DFT results

Calculations on the tetragonal LiLuO2 (001) surface in I4_1/amd with r²SCAN yield an ionization energy of 4.15 eV.
With r2SCAN+rVV10, we obtain for the (100) surface of cristobalite-like GeSe2 in I-42d an ionization energy of 5.65 eV.
With r2SCAN+rVV10, we obtain for the (0001) surface of Ti2CO2 in P-3m1 an ionization energy of 5.96 eV.
Calculations on the tetragonal AlAsO4 (100) surface in I4_1md with r2SCAN+rVV10 yield an ionization energy of 8.15 eV.
With r2SCAN+rVV10, we obtain for the α-F2HK (112) surface an ionization energy of 7.79 eV.
With r2SCAN+rVV10, we obtain for the monoclinic O4Rb2Zn3 (110) surface in C2/c an ionization energy of 2.89 eV.
With r²SCAN, we obtain for the trigonal AsSSeTi (0001) surface in P-3m1 an ionization energy of 5.65 eV.
With r²SCAN, we obtain for the (100) surface of monoclinic ScOF in P21/c an ionization energy of 7.66 eV.
Calculations on the (001) surface of CaAcTeI3 in P21/m with r2SCAN+rVV10 yield an ionization energy of 6.29 eV.
Calculations on the monoclinic AlF6Tl3 (001) surface in C2/m with r2SCAN+rVV10 yield an ionization energy of 6.31 eV.
Calculations on the (001) surface of Hf2N2Po in Immm with r2SCAN+rVV10 yield an ionization energy of 4.90 eV.
In experiments on the (111) surface of Cu2O (Pn-3m), the ionisation energy is 5.62 eV (cuprite, simple cubic, (111) face, 300 K, photoemission with 6 eV laser light). Calculations on the cubic Cu2O (111) surface in Pn-3m with r2SCAN+rVV10 yield an ionization energy of 5.00 eV.
Calculations on the (001) surface of K5LiSc6Cl12F12 in P21 with r²SCAN yield an ionization energy of 6.27 eV.
Calculations on the chalcopyrite-type N2NaP (110) surface with r²SCAN yield an ionization energy of 5.41 eV.
With r2SCAN+rVV10, we obtain for the tetragonal Bi2O2Te (112) surface in I4/mmm an ionization energy of 4.74 eV.
With r²SCAN, we obtain for the K2NiF4-type Ca2O4Si (001) surface an ionization energy of 4.07 eV.